Computed values

Compound; Symmetry; Case; Functional; V/N [A^3/atom]; experiment
HgZnTe2; P-4m2; -; Stillinger-Weber (force field); 30.9; -
Zn8Se7Te; R3m, No. 160; -0.75% uniaxial strain along [0001]; Stillinger-Weber (force field); 23.5; -
HgZnRb4Cl8; Pm, No. 6; -; vdW-DF-cx; 31.2; -
CdHg3Co2; Cmmm, No. 65; -; GGA-PBE; 20.4; -
Cu9Ni; P-6m2, No. 187; +2% uniaxial strain along [11-20]; MACE-MPA-0 (machine-learned potential); 12.0; -
ZrHf4S2Se8; P-3m1, No. 164; at 4.5 GPa; PBE+D3(BJ); 21.6; -
B3BiAsSb; P3m1, No. 156; -; GGA-PBE; 17.7; -
Ga2PtLi; Fm-3m, No. 225; -; vdW-DF2; 17.0; volume = 13.87 Å³/atom (diffraction)